Calculated properties

crystal; space group; case; functional; remark; result; lab value
Pb2CdS2Se; Cm; +3% biaxial strain in the (001) plane, other dimensions held; DFT (r2SCAN); -; "softest optical mode frequency at q = 0 (negative if unstable) 35.58 cm-1; orientationally averaged electronic relative permittivity ε_r,∞ 9.219; n_avg (long-wavelength limit, mean over directions) 3.036"; -
orthorhombic Al1 B1 Ga2 P4; Amm2; uniaxial ε_[010] = -4.5%, ε_⊥ = 0; MACE-MPA-0 (machine-learned potential); -; "strain energy 20.18 meV per atom; tension-positive uniaxial stress -7.923 GPa"; -
rhombohedral C1 Si7 Sn2; R3m; -; DFT (PBEsol); -; softest optical mode frequency at q = 0 (negative if unstable) 46.64 cm-1; -
cubic Al8 Pd3 Pt1; Pm-3m; -; DFT (r2SCAN); doubtful; density of states within about 0.4 eV of the Fermi energy 0.318 states/eV per atom; -
orthorhombic Cu3 Ge1 La4; Pmm2; -; PET-MAD-S 1.6 (machine-learned potential); -; softest optical mode frequency at q = 0 (negative if unstable) 41.89 cm-1; -
Cu2HgSiSTe2Se; Cm; -; DFT (LDA); -; volume 23 Å^3/atom; -
rhombohedral Al1 Cl6 Ru1; R-3m; +2% uniaxial strain parallel to [0001]; rVV10; not the ground state; "largest local magnetic moment (spin contribution) 0.750 μB; strain energy 2.384 meV per atom; tension-positive uniaxial stress 1.283 GPa"; -
orthorhombic Rh2 Ti1; Cmmm; biaxial ε_∥ = -0.5%, (001) plane; hybrid DFT (HSE06); -; "density of states within about 0.2 eV of the Fermi energy 0.447 states/eV per atom; strain energy 0.836 meV per atom; mean in-plane stress (negative in compression) -1.807 GPa"; -
rhombohedral Al3 As5 B1 Ga1; R3m; -; DFT (r2SCAN); -; E_f -0.4 eV/atom; -
AuGaSe2; P42/m; -; DFT (LDA); -; volume 27 Å^3/atom; -
hcp Co; P63/mmc; +1% uniaxial strain parallel to [1-100]; mBEEF; -; "density of states within about 0.2 eV of the Fermi energy 0.798 states/eV per atom; electron spin polarization in an energy window around E_F -68.70 %; largest local magnetic moment (spin contribution) 1.765 μB; strain energy -0.138 meV per atom; tension-positive uniaxial stress 1.312 GPa"; unstrained Co (P63/mmc): ordered moment 1.71 μB (powder, for Co)
trigonal La1 Li2 Na1 P2; P-3m1; -; evGW@r2SCAN; -; calculated smallest valence-to-conduction band gap at the same k-point 2.156 eV; -